## monoclinic Ga2In4P5As (space group Pm)
PBE results
hole conductivity effective mass (directional harmonic mean): 0.095 m_e

## hexagonal Zn5La (space group P6/mmm)
LDA results
calculated energy gap: 0.00 eV

## orthorhombic AsNbO4 (space group Cmmm)
SevenNet-l3i5 (machine-learned potential) results
remark: without LO-TO splitting
maximum zone-center phonon frequency (no LO-TO splitting): 671 cm-1

## rhombohedral Zr3BaO6 (space group R32)
SevenNet-l3i5 (machine-learned potential) results
remark: doubtful: it relaxed to a cell whose proportions differ from the given one's by over 8%
cell volume per atom: 14.4 Å^3/atom

## monoclinic Ni3Pt4Fe7 (space group Pm)
EAM (force field) results
lowest optical-branch frequency at the BZ center (negative for an imaginary mode): 73.24 cm-1

## GeSn3 (space group P2/m)
LDA results
formation energy per atom: 0.04 eV per atom

## orthorhombic ordered AlAs0.5P0.5 (space group Imm2)
PET-OMAD-S (machine-learned potential) results
formation energy per atom: -0.10 eV per atom

## ScLuO3 (space group R-3c)
revPBE results
remark: doubtful: it includes the strain energy of another functional's geometry
formation energy per atom: -3.30 eV per atom

## tetragonal Al2YLaO6 (space group I-42m), +3% biaxial strain in the (100) plane
PBE0@PBE results
calculated energy gap: 5.87 eV

## orthorhombic CoSO4 (space group Cmcm), -2.4% biaxial strain in the (100) plane
SevenNet-0 (machine-learned potential) results
cell volume per atom: 11.1 Å^3/atom
expt.: unstrained CoSO4 (Pnma): volume 11.45 Å³/atom (diffraction)

## orthorhombic CoMn2 (space group Fmmm)
PBEsol results
lowest optical-branch frequency at the BZ center (negative for an imaginary mode): -119.2 cm-1

## trigonal VWHfC3 (space group P-3m1), P-3m1 order with 33% unlike pairs
PBE results
calculated energy gap: 0.00 eV